Pb2FeTaSi2 (C2/m) | DFT (PBE) | magnetic moment 0.36 μB per atom
CuO (P4_2/mmc), +2.4% axial strain along [001] at fixed cross-section | DFT (PBE) | min. optical phonon freq. at Γ (imag. as negative) 173.0 cm^-1
Ga2SeS, free-standing 2D crystal, +2% in-plane biaxial strain | HSE06@PBE | VBM depth below vacuum 6.38 eV
Ru2IrNiSi8 (R3m), at 20 GPa | DFT (PBE) | density of states within about 0.4 eV of the Fermi energy 0.328 states/eV per atom
PdFe4 (I4/mmm) | PET-OMat-S (machine-learned potential) | E_f 0.02 eV/atom
hcp Cu (P6_3/mmc), (10-10) biaxial strain, ε = +0.75% | SevenNet-l3i5 (machine-learned potential) | V/N 11.9 Å3/atom; vs observed: unstrained Cu (Fm-3m): volume = 11.58 Å³/atom (diffraction)
Ni2Pt3Co3 (R3m) | MACE-MPA-0 (machine-learned potential) | E_f 0.02 eV/atom
TaGaO4 (I4_1/amd) | DFT (PBE) | electron band mass 1.58 mₑ
alpha-Li3N, (0001) biaxial strain, ε = -1% | r2SCAN meta-GGA | strain energy 1.139 meV/atom | mean in-plane normal stress in the tension-positive convention -1.718 GPa
anatase-type ZrO2 (I41/amd) | DFT (PBE) | calculated direct gap E_g,dir 4.106 eV; vs observed: ZrO2 (monoclinic, P21/c): smallest direct gap = 5.3 eV (electron energy loss spectroscopy)
Ge2VSbTe5 (P3m1), (0001) biaxial strain, ε = +0.8% | revPBE | magnetic moment 0.23 μB per atom
Zr2SrBaO6 (P4/mmm), P4/mmm chemical order, 33% hetero-pairs | WC (remark: doubtful: it includes the strain energy of another functional's geometry) | ΔE vs. Fm-3m order -3.387 meV/atom
LaLuTaNbO8 (P2), +2% biaxial strain in the (010) plane, other dimensions held | r2SCAN meta-GGA | calculated bandgap 3.95 eV
MnTlF3 (Pm-3m) | PBEsol0 (remark: not the ground state) | maximum atom-resolved spin moment 4.656 μ_B; vs observed: ordered moment = 4.9 μB (for Mn, neutron powder diffraction)
Zn5Cd2MgSe8 (P3m1) | HSEsol | calculated direct gap E_g,dir 1.780 eV
HfMoP2 (P-3m1), uniaxial strain ∥ [11-20]: +2.4% | optB88-vdW | density of states within about 0.2 eV of the Fermi energy 0.468 states/eV per atom | strain energy 5.083 meV/atom | uniaxial stress (+ tensile, − compressive) 3.942 GPa